Computed values

BaTiO₃ (barium titanate) [P2₁/m]
functional: HSE
calculated smallest direct gap: 5.723 eV
experimental value: BaTiO3 (tetragonal, P4mm): smallest direct gap 3.05 eV (single crystal, 298 K, from k^2 extrapolation, optical absorption edge)

Ga3B2NAs4 [R3m]
functional: HISS
volume: 16 Å³ per atom

FeGa2Si [P63/mmc]
functional: DFT-LDA
volume: 13 Å³ per atom

strontium tin lead silicide (Sr₂SnPbSi) [Pm]
functional: GGA-PBEsol
volume: 30 Å³ per atom

TiNi₂Al intermetallic [P6₃/mmc]
functional: r²SCAN
density: 6.113 g/cm³
mean distance to the nearest neighbour: 2.433 Å
lattice constant a: 3.989 Å
lattice constant c: 7.578 Å
mean distance from the Ti site to its 8 nearest neighbours: 2.599 Å
experimental value: TiNi2Al (DO3, Fm-3m): density 6.38 g/cm³

MoIr₅ intermetallic [Cmmm]
functional: MACE-MPA-0 (machine-learned potential)
energy of formation: -0.2 eV per atom

BaCaZn₂Cd₂ intermetallic [P-3m1]
functional: PET-OMat-S (machine-learned potential)
bulk modulus: 31 GPa

Pd2Cu3In [P-62m]
functional: r²SCAN
volume: 14 Å³ per atom

zirconium niobium ruthenium carbide (ZrNbRuC) [P6₃mc]
functional: r2SCAN-L
volume: 15 Å³ per atom

In4AlP4Sb [Imm2], -0.75% uniaxial strain along [010]
functional: DFT-LDA
energy relative to the unstrained cell: 0.416 meV/atom
uniaxial stress, positive in tension: -0.689 GPa

barium strontium gallium germanide (BaSrGaGe) [Amm2]
functional: PET-OMat-S (machine-learned potential)
energy of formation: -0.5 eV per atom

lanthanum yttrium gallium silicide (LaYGa₂Si₂) [P-3m1], on the lattice of LaYGa2Al2
functional: GGA-PBEsol
mean distance to the nearest neighbour: 2.717 Å
mean distance from the Si site to its 3 nearest neighbours: 2.486 Å

ZrNbRu intermetallic [I4mm]
functional: PET-MAD-S 1.6 (machine-learned potential)
energy of formation: -0.3 eV per atom

Ga₅InBP₇ [R3m]
functional: HSE
mean electron mass: 0.24 electron masses

Al₃NP₂ [P6₃mc], at 2.5 GPa
functional: r²SCAN
lowest optical phonon at the zone centre (negative if imaginary): 62.64 cm⁻¹

NaPt2Se3 [R-3m]
functional: GGA-PBEsol
remark: doubtful
mean electronic relative permittivity: 12.44
lattice thermal conductivity across the c axis at 300 K: 3.831 W/(m K)
lattice thermal conductivity along the c axis at 300 K: 0.602 W/(m K)
long-wavelength refractive index (mean over directions): 3.527

lanthanum platinum phosphide (LaPtP) [P6₃/mmc]
functional: SevenNet-0 (machine-learned potential)
elastic constant C44: 24.27 GPa
Poisson's ratio (Hill average): 0.395
longitudinal speed of sound in a polycrystal: 3.958 km/s
transverse speed of sound in a polycrystal: 1.646 km/s
elastic Debye temperature: 199.8 K

F (fluorine) [P6₃/m], at 2 GPa
functional: r2SCAN+D3(BJ)
lowest optical phonon at the zone centre (negative if imaginary): -81.59 cm⁻¹

α-vanadium pentoxide, +2.25% shear strain between [010] and [100]
functional: GGA-PBEsol
remark: doubtful: two programs disagree under PBEsol
calculated band gap: 1.8 eV
experimental value: unstrained V2O5 (Pmmn): band gap 2.1 eV

chalcopyrite zinc tin phosphide [I-42d], +1.6% uniaxial strain along [001]
functional: CAM-B3LYP+SOC
lowest optical phonon at the zone centre (negative if imaginary): 96.84 cm⁻¹

TiMoCN [P-6]
functional: MACE-MPA-0 (machine-learned potential)
energy of formation: -0.4 eV per atom

SrAgSCl [P4/nmm], +2.4% uniaxial strain along [001]
functional: r2SCAN+D3(BJ)-ATM
static permittivity: 28

NbGa [Cmcm], -1.5% biaxial strain in the (010) plane
functional: r²SCAN
lowest optical phonon at the zone centre (negative if imaginary): 92.56 cm⁻¹

Ba2Sr2Ti2Te7Se [P1]
functional: HSE
highest zone-centre vibration of the computed cell: 342.1 cm⁻¹

rock-salt strontium selenide
functional: GGA-PBEsol
volume: 30 Å³ per atom
experimental value: volume 30.23 Å³/atom (diffraction)

He [Pm-3n]
functional: rVV10
remark: doubtful: two programs disagree under rVV10; without LO-TO splitting
top optical phonon: 172 cm⁻¹

Mg₃YPd₄ intermetallic [P4/mmm]
functional: DFT-LDA
remark: doubtful: it includes the strain energy of another functional's geometry
energy of formation: -0.7 eV per atom

SiSn [Cm], at 1.5 GPa
functional: GGA-PBEsol
remark: without LO-TO splitting
top optical phonon: 464 cm⁻¹

LaIrGa₃ intermetallic [I4mm], on the lattice of LaNiGa3
functional: SCAN
density of states within about 0.2 eV of the Fermi level: 0.512 states/eV per atom

SnGe4 [R3m], at 3 GPa
functional: r²SCAN
calculated band gap: 0.0 eV

hafnium titanium tungsten nitride (HfTi₂WN₄) [Pmm2]
functional: GGA-PBEsol
resistivity at 300 K: 33 μΩ cm

YAg₂Zn₂ intermetallic [I4/mmm], -1.2% biaxial strain in the (110) plane
functional: WC
calculated band gap: 0.0 eV